Calculated properties

## HfSeS [P21/m]
r2SCAN+rVV10 results
bulk modulus B0: 35 GPa

## Zn2SnP2Te [I-4m2, #119]
r2SCAN meta-GGA results
bulk modulus B0: 65 GPa

## beryllium silicate (Be2SiO4) [I-4, #82]
r2SCAN meta-GGA results
bulk modulus B0: 159 GPa
measured: Be2SiO4 (R-3): bulk modulus 201 GPa (high-pressure X-ray diffraction)

## silica (SiO2) [C2, #5]
r2SCAN meta-GGA results
bulk modulus B0: 17 GPa
measured: SiO2 (amorphous, fused quartz): bulk modulus 36.4 GPa (ultrasonic)

## YWN3 [C2/c, #15]
r2SCAN meta-GGA results
bulk modulus B0: 72 GPa

## Gd2ZrO5 [Cmcm]
r2SCAN meta-GGA results
bulk modulus B0: 145 GPa

## CuCrS2 [R3m]
r2SCAN+rVV10 results
bulk modulus B0: 105 GPa

## Tl5SrTiTaSe8 [P2, #3]
r2SCAN+rVV10 results
bulk modulus B0: 28 GPa

## Sr2YbNb4O8Te [P21/m, #11]
DFT (PBEsol) results
bulk modulus B0: 121 GPa

## ScCu2Al [Fm-3m]
DFT (PBEsol) results
bulk modulus B0: 120 GPa

## CaAlO(BO3) [Pccn, #56]
r2SCAN meta-GGA results
bulk modulus B0: 90 GPa

## ordered GeSe0.5S0.5 [R3m, #160]
r2SCAN+rVV10 results
bulk modulus B0: 35 GPa

## LiGaAs4 [P21/c, #14]
r2SCAN+rVV10 results
bulk modulus B0: 39 GPa

## ordered WSe1.5S0.5 [P-6m2, #187]
r2SCAN+rVV10 results
bulk modulus B0: 54 GPa

## BePt4S5 [P-4m2, #115]
r2SCAN meta-GGA results
bulk modulus B0: 132 GPa

## Mg3Zr4N7 [Cmmm, #65]
DFT (PBEsol) results
bulk modulus B0: 213 GPa